DFT results

Within r²SCAN, cubic YPd₃S₄ (Pm3̄n, cubic) is found to have an average volume per atom of 18.6 Å3/atom.
Within r2SCAN+U, rhombohedral MgNi(BO₃)₂ (R3̄, rhombohedral) is found to have an average volume per atom of 8.5 Å3/atom.
2H-GeSi was studied in r²SCAN, where its average volume per atom equals 21.3 Å3/atom.
trigonal BaCa₈Pd (P3̄1m, trigonal) was studied in r²SCAN, where its average volume per atom equals 41.5 Å3/atom.
orthorhombic BaGe₂PN₅ (P2₁2₁2₁, orthorhombic) was studied in r2SCAN+rVV10, where its average volume per atom equals 13.5 Å3/atom.
tetragonal Nb₄Pb₃Te (P4/nmm, tetragonal) was studied in r2SCAN+rVV10, where its average volume per atom equals 24.1 Å3/atom.
tetragonal La₃YSi₈ (P4̄m2, tetragonal) was studied in r²SCAN, where its average volume per atom equals 21.2 Å3/atom.
La2Ti5O13 (C2) was studied in r²SCAN, where its average volume per atom equals 11.8 Å3/atom.
Within r2SCAN+U+rVV10, rhombohedral Mg₃NiO₄ (R3̄m, rhombohedral) is found to have an average volume per atom of 9.2 Å3/atom.
orthorhombic RhIr₄ (Immm, orthorhombic) was studied in r²SCAN, where its average volume per atom equals 14.1 Å3/atom.
Within r²SCAN, cubic Ba₂Sn (Fm3̄m, cubic) is found to have an average volume per atom of 49.8 Å3/atom.
baddeleyite-type tantalum oxynitride was studied in r²SCAN, where its average volume per atom equals 10.7 Å3/atom. Experimentally, it has a volume of 10.76 Å³/atom (diffraction).